Computed values

formula & symmetry & system & measured & method & remark & result \\
\hline
C2 Na2 Pd1 & P-3m1, No. 164 & biaxially strained by +1.2% in the (0001) plane & - & DFT-PBEsol & - & volume 18.4 Å³ per atom \\
Fe5Co2Ni3 & P4/mmm & - & - & MACE-MPA-0 (machine-learned potential) & without LO-TO splitting & highest zone-center phonon 237 cm⁻¹ \\
Ba2 O9 Sr1 Ti3 & Cmmm, No. 65 & under uniaxial strain of -2.25% in the [001] direction & - & LAK & - & electron effective mass 0.67 electron masses \\
O8 Ti1 Zr3 & I-42m, No. 121 & - & - & PET-OMAD-S (machine-learned potential) & - & volume 10.9 Å³ per atom \\
Al2 Ga1 & P-3m1, No. 164 & - & - & DFT-PBE & - & volume 17.1 Å³ per atom \\
pyrite-type CdS2 & Pa-3 & +3% uniaxial strain along [111] & - & LDA (VWN) & - & computed band gap 0.90 eV \\
Li3 Na1 Nb2 O12 Ta2 & Cm, No. 8 & biaxially strained by +3% in the (001) plane & - & DFT-PBE & - & volume 15.7 Å³ per atom \\
Nb1 Pt1 S4 & P2/m, No. 10 & at p = 0.5 GPa & - & PBE+D3(BJ) & - & longest distance from Nb to its first shell of neighbours 2.484 Å; change in volume -1.243 % \\
Al2 In1 Sb3 & I-4m2, No. 119 & - & - & PET-OMAD-S (machine-learned potential) & - & shear modulus (Hill average) 24.99 GPa; Young's modulus (Hill average) 63.67 GPa; elastic constant C11 86.81 GPa; elastic constant C12 19.04 GPa; elastic constant C13 35.60 GPa; elastic constant C33 68.13 GPa \\
MgLa4Mn & F-43m & - & - & DFT-PBE & - & volume 30.9 Å³ per atom \\
zinc-blende CdS & - & biaxially strained by -0.5% in the (110) plane & CdS (F-43m): highest zone-centre phonon 246 cm⁻¹ (film, 4.1 nm, 100 K, in situ resonant Raman) & DFT-PBEsol & without LO-TO splitting & highest zone-center phonon 237 cm⁻¹ \\
Cd1 S3 Se3 Zn5 & P3m1, No. 156 & - & - & DFT-PBE & - & electron effective mass 0.12 electron masses \\